ZrCuKTe$_{3}$ (Cmcm) / HSE06+D3 / volumetric mass density: 5.94 g/cc
Sn$_{2}$P$_{2}$S$_{6}$ (R$\bar{3}$) / r2SCAN+rVV10 / mean atomic volume: 24.1 A^3/atom; vs observed: Sn2P2S6 (P21/c): volume 22.66 Å³/atom (diffraction)
K$_{2}$PdC$_{4}$N$_{4}$ (I4$_{1}$/amd) / HSE06 / mean atomic volume: 19.5 A^3/atom; vs observed: K2PdC4N4 (P21/c): volume 20.44 Å³/atom (diffraction)
Ag$_{2}$S (Cmcm) / r2SCAN / volumetric mass density: 6.73 g/cc / energy relative to competing phases: -44 meV per atom; vs observed: Ag2S (acanthite, P21/c): density 7.2 g/cm³
Li5TlB4 (Pmm2) / r2SCAN / mean atomic volume: 13.1 A^3/atom
CoNi$_{2}$KO$_{6}$ (P$\bar{3}$1m) / r2SCAN+U / frequency of the highest optical mode at q = 0 neglecting LO–TO splitting: 688 1/cm / frequency ω of the phonon with the highest Raman intensity: 618 1/cm / differential Raman cross-section per unit volume of the most intense peak above 50 cm⁻¹: 6280.6 10⁻⁹ per cm and steradian / Raman efficiency summed over all non-longitudinal modes above 50 cm⁻¹: 9116.7 10⁻⁹ per cm and steradian / Raman peak area ratio A$_{strongest}$/A$_{total}$ for non-LO modes above 50 cm⁻¹: 69 %
PtCdSn (Pnma) / r2SCAN / formation enthalpy: -0.38 eV per atom
γ-MoNa$_{2}$O$_{4}$ / r2SCAN / optical permittivity ε$_{opt}$: 2.65 / lowest optical phonon frequency: 33 1/cm / top of the phonon spectrum at Γ with the LO–TO correction applied: 918 1/cm / frequency ω for in-phase motion of sodium and its periodic copies: 180 1/cm
orthorhombic PdGe / PBEsol / mean atomic volume: 15.8 A^3/atom; vs observed: volume 15.75 Å³/atom (diffraction)
barite-type CsClO$_{4}$ / HSE06 / calculated minimum direct energy gap: 7.77 eV
ScLiRb$_{2}$Cl$_{6}$ (Fm$\bar{3}$m) / r2SCAN+rVV10 / magnetization M: 0.00 Bohr magnetons per atom
Pd$_{2}$Tc$_{3}$Li (P$\bar{6}$m2) / r2SCAN / formation enthalpy: -0.09 eV per atom
Zn$_{5}$Ca (P6/mmm) / anisotropic Eliashberg theory in PBEsol / T$_{c}$ (aniso. Eliashberg): 0.4 K
Ga4As3P (P-43m) / r2SCAN+rVV10 / mean atomic volume: 21.9 A^3/atom
AlGeI$_{4}$Br$_{2}$ (I$\bar{4}$2m) / r2SCAN+rVV10 / mean atomic volume: 58.7 A^3/atom
Te$_{2}$SeO$_{7}$ (Pnma) / r2SCAN+D4 / volumetric mass density: 4.88 g/cc / energy relative to competing phases: 55 meV per atom; vs observed: Te2SeO7 (Pmn21): density 4.82 g/cm³ (directly measured density, not X-ray)
SnHf (P2$_{1}$3) / PBEsol / volumetric mass density: 11.26 g/cc / DOS at E$_{F}$: 0.89 per eV per atom
LiAsTe2 (R-3m) / r2SCAN, of the electrons alone, at long wavelengths / birefringence Δn: 1.531 / index of refraction: 4.500
cubic CuLaO$_{3}$ / r2SCAN / mean atomic volume: 11.3 A^3/atom; vs observed: CuLaO3 (P4/mmm): volume 11.59 Å³/atom (diffraction)
Ga$_{3}$Mg$_{5}$ (P6$_{3}$/mcm) / r2SCAN / fraction of incident solar radiation absorbed by a flat surface: 20 % / plasmonic FOM (−Re ε/Im ε) at 633 nm: 0.97 / reflectance (633 nm): 77 % / light transmittance τ$_{v}$ of a layer of thickness 10 nm under daylight illumination: 15 % / difference in reflectivity between polarization directions at a wavelength of 633 nm: 2 points / intermediate-to-maximum principal plasma frequency ratio: 0.76
Mg$_{2}$LaI$_{7}$ (P2$_{1}$/m) / HSE06+D3 / calculated energy band gap: 2.82 eV
Ca$_{8}$SrP (P$\bar{3}$m1) / r2SCAN / magnetization M: 0.12 Bohr magnetons per atom
Cu$_{2}$Te$_{2}$I (Immm) / r2SCAN+rVV10 / volumetric mass density: 6.58 g/cc / energy relative to competing phases: 61 meV per atom / E$_{coh}$ per atom: 3.01 eV per atom / DOS at E$_{F}$: 0.38 per eV per atom
ordered Ba$_{0.5}$Ca$_{0.5}$Nb$_{2}$O$_{4}$ (P2/c), spin-unpolarized / r2SCAN / mean atomic volume: 13.4 A^3/atom